Calculated properties

1. zincblende aluminium arsenide: DFT-HSE06 calculated largest spacing between adjacent energy levels near the Fermi level 2.142 eV, calculated HOMO-LUMO energy gap ΔE_HL 2.142 eV; vs experiment: band gap 2.16 eV (298 K)
2. SrBi2HfO6 (R3, No. 146), antimony incorporated on the bismuth sublattice (site 2 of 2), site fraction 1/6: RS-DDH calculated largest spacing between adjacent energy levels near the Fermi level 4.430 eV, calculated HOMO-LUMO energy gap ΔE_HL 4.430 eV
3. InAl3P4 (P-4m2): DFT (LDA) calculated largest spacing between adjacent energy levels near the Fermi level 1.433 eV, calculated HOMO-LUMO energy gap ΔE_HL 1.433 eV
4. BaSr2ZnF8 (P2/m): DFT-HSE06 calculated largest spacing between adjacent energy levels near the Fermi level 7.474 eV, calculated HOMO-LUMO energy gap ΔE_HL 7.474 eV
5. Al4C2SSe (I-4, No. 82), chlorine incorporated on the selenium sublattice, site fraction 1/8: DFT-HSE06 calculated largest spacing between adjacent energy levels near the Fermi level 2.200 eV, calculated HOMO-LUMO energy gap ΔE_HL 0.000 eV
6. Mg3Zn4Se7 (R3m, No. 160), arsenic incorporated on the selenium sublattice (site 7 of 7), site fraction 1/21: DFT-HSE06 calculated largest spacing between adjacent energy levels near the Fermi level 0.988 eV, calculated HOMO-LUMO energy gap ΔE_HL 0.782 eV, total magnetic moment per cell 1 μ_B, largest local magnetic moment (spin contribution) 0.432 μ_B
7. FeSi-type ruthenium monosilicide (P213, No. 198), scandium incorporated on the ruthenium sublattice, site fraction 1/16: DFT-HSE06 calculated largest spacing between adjacent energy levels near the Fermi level 0.488 eV, calculated HOMO-LUMO energy gap ΔE_HL 0.000 eV; vs experiment: undoped RuSi (P213): band gap 0.31 eV (activated resistivity)
8. Sc5In2GaN8 (Cm, No. 8), oxygen incorporated on the nitrogen sublattice (site 7 of 8), site fraction 1/32: DFT-PBEsol calculated largest spacing between adjacent energy levels near the Fermi level 1.223 eV, calculated HOMO-LUMO energy gap ΔE_HL 0.000 eV
9. ordered InP0.6Sb0.4 (C2, No. 5): DD-RSH-CAM calculated largest spacing between adjacent energy levels near the Fermi level 0.728 eV, calculated HOMO-LUMO energy gap ΔE_HL 0.728 eV
10. cesium metazirconate (Cmcm, No. 63), neutral zirconium vacancy, 36 atoms per supercell: DFT-HSE06 calculated largest spacing between adjacent energy levels near the Fermi level 1.683 eV, calculated HOMO-LUMO energy gap ΔE_HL 0.611 eV, total magnetic moment per cell 4 μ_B, largest local magnetic moment (spin contribution) 0.988 μ_B
11. Y2NiZnO6 (R-3, No. 148), cadmium incorporated on the zinc sublattice, site fraction 1/4: DFT-r2SCAN calculated largest spacing between adjacent energy levels near the Fermi level 1.375 eV, calculated HOMO-LUMO energy gap ΔE_HL 1.375 eV
12. zinc orthosilicate-II, copper incorporated on the silicon sublattice, site fraction 1/4: DFT-PBEsol calculated largest spacing between adjacent energy levels near the Fermi level 1.747 eV, calculated HOMO-LUMO energy gap ΔE_HL 0.165 eV; vs experiment: undoped Zn2SiO4 (willemite, R-3): band gap 5.4 eV
13. In2GaAlP4 (Pm, No. 6): DFT-HSE06 calculated largest spacing between adjacent energy levels near the Fermi level 2.075 eV, calculated HOMO-LUMO energy gap ΔE_HL 2.075 eV; vs experiment: Al0.25Ga0.25In0.5P (alloy, F-43m): band gap 2.25 eV (disordered alloy, at direct-indirect crossover composition)
14. Nb4Pt5Sn5 (I-4), neutral Sn vacancy (4-fold site), 28-atom cell: DFT-HSE06 (remark: doubtful: a hybrid seldom loses a moment, so this one has probably kept a false state from its start) calculated largest spacing between adjacent energy levels near the Fermi level 0.448 eV, calculated HOMO-LUMO energy gap ΔE_HL 0.000 eV, total magnetic moment per cell 0.000 μ_B, largest local magnetic moment (spin contribution) 0.000 μ_B
15. ordered Cs0.5Rb0.5S (Imm2, No. 44): B3PW91 calculated largest spacing between adjacent energy levels near the Fermi level 3.322 eV, calculated HOMO-LUMO energy gap ΔE_HL 3.322 eV
16. germanium(IV) selenide (I-42d, No. 122), tellurium incorporated on the selenium sublattice, site fraction 1/32: DFT-r2SCAN calculated largest spacing between adjacent energy levels near the Fermi level 1.835 eV, calculated HOMO-LUMO energy gap ΔE_HL 1.835 eV; vs experiment: undoped GeSe2 (P21/c): band gap 2.74 eV (at an unstated temperature)
17. Sr5As3H (P63/mcm): GW (G₀W₀@r2SCAN) calculated largest spacing between adjacent energy levels near the Fermi level 1.546 eV, calculated HOMO-LUMO energy gap ΔE_HL 1.546 eV
18. tantalum dioxide fluoride (Ima2, No. 46), tungsten incorporated on the tantalum sublattice, site fraction 1/8: DFT-PBEsol (remark: doubtful: the moment doesn't fit the electron count, so bands are partly filled on this k-mesh) calculated largest spacing between adjacent energy levels near the Fermi level 2.129 eV, calculated HOMO-LUMO energy gap ΔE_HL 0.000 eV; vs experiment: undoped TaO2F (perovskite-type with empty A site, Pm-3m): band gap 4.1 eV (powder, diffuse reflectance)
19. In2Ga2Al3N7 (R3m, No. 160): DFT (LDA) calculated largest spacing between adjacent energy levels near the Fermi level 0.860 eV, calculated HOMO-LUMO energy gap ΔE_HL 0.860 eV
20. rhombohedral perovskite BiAlO3, phosphorus incorporated on the aluminum sublattice, P doping level: 12.5%: r2SCAN0+SOC calculated largest spacing between adjacent energy levels near the Fermi level 3.434 eV, calculated HOMO-LUMO energy gap ΔE_HL 3.434 eV
21. KGdS2 (R-3m, No. 166): MS0 calculated largest spacing between adjacent energy levels near the Fermi level 2.416 eV, calculated HOMO-LUMO energy gap ΔE_HL 2.416 eV; vs experiment: KGdS2 (R-3m): optical gap 3.76 eV (at room temperature, from photoluminescence excitation spectra, on an Eu-doped single crystal)
22. Ga2Al3PAs4 (Imm2), neutral Al-on-As antisite (site 2 of 4), 30-atom cell: DD-r2SCANH (remark: doubtful: the moment doesn't fit the electron count, so bands are partly filled on this k-mesh) calculated largest spacing between adjacent energy levels near the Fermi level 0.382 eV, calculated HOMO-LUMO energy gap ΔE_HL 0.000 eV, total magnetic moment per cell 1.75 μ_B, largest local magnetic moment (spin contribution) 0.258 μ_B
23. Ca2Bi2O7 (Imma): CAM-B3LYP calculated largest spacing between adjacent energy levels near the Fermi level 4.826 eV, calculated HOMO-LUMO energy gap ΔE_HL 4.826 eV
24. Ca2MgO3 (P-3m1, No. 164), phosphorus incorporated on the oxygen sublattice (next to 3 Ca and 3 Mg), site fraction 1/12: DFT (LDA) calculated largest spacing between adjacent energy levels near the Fermi level 2.399 eV, calculated HOMO-LUMO energy gap ΔE_HL 0.000 eV
25. BaSrAl4O8 (Imm2), neutral O vacancy (site 2 of 3), 28-atom cell: RS-DDH calculated largest spacing between adjacent energy levels near the Fermi level 5.405 eV, calculated HOMO-LUMO energy gap ΔE_HL 5.405 eV
26. RbHS (R3m), Cs substituting for Rb, 1 in 12: DD-RSH-CAM calculated largest spacing between adjacent energy levels near the Fermi level 6.090 eV, calculated HOMO-LUMO energy gap ΔE_HL 6.090 eV
27. Mg2Cd5Se2Te5 (Cm, No. 8), neutral selenium vacancy (next to 1 Cd and 3 Mg), 42 atoms per supercell: SCAN+rVV10 calculated largest spacing between adjacent energy levels near the Fermi level 1.140 eV, calculated HOMO-LUMO energy gap ΔE_HL 1.140 eV
28. tetragonal strontium titanium trioxide, nitrogen incorporated on the oxygen sublattice (6-fold site), N doping level: 16.7%: DFT-HSE06 calculated largest spacing between adjacent energy levels near the Fermi level 0.855 eV, calculated HOMO-LUMO energy gap ΔE_HL 0.000 eV, total magnetic moment per cell 1 μ_B, largest local magnetic moment (spin contribution) 0.599 μ_B; vs experiment: SrTiO3 (perovskite, I4/mcm): band gap 3.25 eV (single crystal, 8 K, time-gated photoluminescence)
29. ordered Sb2Se0.5Te2.5 (R3m, No. 160), tin incorporated on the antimony sublattice (site 2 of 4), site fraction 1/16: optB88-vdW calculated largest spacing between adjacent energy levels near the Fermi level 0.248 eV, calculated HOMO-LUMO energy gap ΔE_HL 0.000 eV
30. Mg2Cd5Te7 (R3m, No. 160), chlorine incorporated on the tellurium sublattice (site 6 of 7), site fraction 1/21: DFT-PBEsol calculated largest spacing between adjacent energy levels near the Fermi level 0.651 eV, calculated HOMO-LUMO energy gap ΔE_HL 0.000 eV
31. ordered GaP0.75Sb0.25 (Amm2, No. 38), tellurium incorporated on the antimony sublattice, site fraction 1/4: DFT-HSE06 calculated largest spacing between adjacent energy levels near the Fermi level 0.937 eV, calculated HOMO-LUMO energy gap ΔE_HL 0.000 eV
32. La2PoH4 (R-3m, No. 166): DFT-PBEsol calculated largest spacing between adjacent energy levels near the Fermi level 1.460 eV, calculated HOMO-LUMO energy gap ΔE_HL 1.460 eV